Simulation summary

Task: estimate the PBE result for hexagonal HfN (hafnium nitride) [P63/mmc] (+0.8% uniaxial strain along [0001]).
Answer: average lateral strain -0.138 %

Task: estimate the HSE06 result for hexagonal Na6CTe [P-6m2].
Answer: theoretical band gap 0.00 eV

Task: estimate the PBE result for Ga2AlP2Sb [I-4m2].
Answer: enthalpy of formation -0.34 eV atom⁻¹

Task: estimate the LDA result for an isolated sheet of SnBiInSe4 (remark: doubtful).
Answer: ionization potential 5.82 eV

Q: What does PBE give for HfSnO4 [Cmmm] (+0.8% biaxial strain in the (100) plane)?
A: The direction-averaged hole mass m_h (harmonic mean) is 1.759 m_0, the strain energy is 2.240 meV/atom and the average in-plane stress (tensile positive) is 3.821 GPa.

When unstrained MnO2 (P42/mnm) is measured, the ordered moment is 2.34 μB (for Mn).
Q: What does PW91 give for β-manganese dioxide [P42/mnm] (+1.2% biaxial strain in the (001) plane)?
A: The electronic density of states at the Fermi level N(E_F) is 0.255 states/eV per atom and the maximum atom-resolved spin moment is 2.372 Bohr magnetons.

Task: estimate the PET-OMAD-S (machine-learned potential) result for hexagonal NbTaP2 [P-6m2] (-1% uniaxial strain along [1-100]).
Answer: strain energy 0.861 meV/atom and applied uniaxial stress (σ > 0 for tension) -1.804 GPa

Measurements on unstrained MgO (magnesia, Fm-3m) find a band gap of 7.8 eV.
Q: What does GW (G0W0 from PBE) give for cubic MgO (magnesium oxide) [Fm-3m] (+1.5% biaxial strain in the (111) plane)?
A: The theoretical direct band gap is 6.805 eV.

Task: estimate the LDA result for cubic NiSi2 (nickel disilicide) [Fm-3m] (remark: without LO-TO splitting).
Answer: top zone-centre optical mode 336 cm⁻¹

Task: estimate the r2SCAN result for tetragonal CoNi4Si10 [I4/m] (+2% biaxial strain in the (001) plane).
Answer: density of states within about 0.4 eV of the Fermi energy 0.203 states/eV per atom and average in-plane stress (tensile positive) 4.048 GPa

Q: What does PBE0 give for monoclinic Li4ZrCO6 [C2] (on the lattice of Li4TiCO6)?
A: The theoretical direct band gap is 6.921 eV.

Q: What does GW (G0W0 from PBE) give for trigonal W2S3Se [P3m1]?
A: The theoretical band gap is 1.26 eV.

Task: estimate the LDA result for an isolated sheet of H2FeO2 (-1% biaxial strain in its plane).
Answer: electron work function 1.43 eV

Task: estimate the PBEsol result for tetragonal Sr2TiMnO6 [P4/mmm] (remark: not the ground state).
Answer: volume per atom 11.4 Å3/atom

Task: estimate the LDA result for trigonal SrCaSb4O12 [P-31m] (remark: doubtful: it includes the strain energy of another functional's geometry).
Answer: enthalpy of formation -2.18 eV atom⁻¹

Q: What does MACE-MPA-0 (machine-learned potential) give for orthorhombic ZrGe2 (zirconium digermanide) [Cmcm] (+3.6% uniaxial strain along [100], other dimensions held)?
A: The strain energy is 15.22 meV/atom and the applied uniaxial stress (σ > 0 for tension) is 7.016 GPa.

Q: What does PBEsol give for tetragonal AlBN2 [P-4m2] (-1% biaxial strain in the (110) plane)?
A: The lattice parameter a is 2.795 Å, the unit-cell edge length c is 4.085 Å, the crystallographic density D_x is 3.426 g/cm^3, the average distance from each atom to its closest neighbor is 1.687 Å, the shortest B–neighbor distance in the first coordination shell is 1.638 Å and the distance from boron to the furthest atom in its first coordination sphere is 1.638 Å.

Task: estimate the PBEsol result for monoclinic InTl2GaSe4 [P2/m].
Answer: lattice parameter a 6.813 Å, b-axis lattice constant 3.911 Å, unit-cell edge length c 7.488 Å, crystallographic density D_x 7.566 g/cm^3, average distance from each atom to its closest neighbor 2.794 Å and lattice angle β of the conventional cell 90.00 deg

Q: What does PW91 give for tetragonal La2Co2AlAs [P4mm] (remark: doubtful: it includes the strain energy of another functional's geometry)?
A: The enthalpy of formation is -0.55 eV atom⁻¹.

Q: What does PBE give for orthorhombic ZrWS2 [Pmm2] (-1% uniaxial strain along [010])?
A: The volume per atom is 16.0 Å3/atom.

Task: estimate the r²SCAN+D4 result for Mg3Al2O6 [R3m] (+0.8% biaxial strain in the (0001) plane) (remark: doubtful).
Answer: direction-averaged hole mass m_h (harmonic mean) 2.482 m_0

Task: estimate the HSE06@PBE result for tetragonal Sr2ZrSnO6 [I4/m] (-0.75% biaxial strain in the (001) plane).
Answer: theoretical direct band gap 6.120 eV

Experimentally, unstrained HgSe (F-43m) has a highest zone-centre phonon of 132 cm⁻¹ (far-infrared reflectivity).
Q: What does PBEsol give for zincblende mercury selenide (-1.2% biaxial strain in the (001) plane) (remark: without LO-TO splitting)?
A: The top zone-centre optical mode is 131 cm⁻¹.

Q: What does PBE give for GaAlSb2 [P3m1] (+1% uniaxial strain along [1-100])?
A: The theoretical direct band gap is 0.208 eV.

Q: What does MACE-MPA-0 (machine-learned potential) give for trigonal HfTiN2 [P3m1] (-0.5% uniaxial strain along [1-100])?
A: The volume per atom is 10.6 Å3/atom.

Task: estimate the r2SCAN result for L10 MnGa [P4/mmm] (at 9 GPa).
Answer: volume per atom 12.7 Å3/atom

Q: What does PBEsol give for monoclinic NiAl2 [C2/m] (-2.25% biaxial strain in the (001) plane)?
A: The density of states within about 0.2 eV of the Fermi energy is 0.330 states/eV per atom, the strain energy is 10.22 meV/atom and the average in-plane stress (tensile positive) is -5.598 GPa.

Task: estimate the PBEsol result for Al6N5P [P3m1] (+2% biaxial strain in the (0001) plane) (remark: doubtful).
Answer: strain energy 8.815 meV/atom

Measurements on SnO2 (rutile, P42/mnm) at ambient pressure find a band gap of 3.7 eV (0 K).
Task: estimate the HSE06@PBE result for cubic tin dioxide [Pa-3] (at 8 GPa).
Answer: theoretical direct band gap 2.557 eV

Task: estimate the PET-MAD-S 1.6 (machine-learned potential) result for trigonal AuIn2Sb2 [P-3m1] (at 2 GPa).
Answer: volume per atom 24.4 Å3/atom

As measured, unstrained BaTiO3 (Pm-3m) has a band gap of 3.41 eV (thermal gap from high-temperature equilibrium conductivity (above 600 C), conductivity minimum vs PO2).
Task: estimate the WC result for BaTiO3 [Pm-3m] (on the lattice of BaTaO3).
Answer: theoretical direct band gap 1.873 eV

Task: estimate the PBEsol result for rhombohedral AsAlNSb [R3m] (remark: without LO-TO splitting).
Answer: top zone-centre optical mode 678 cm⁻¹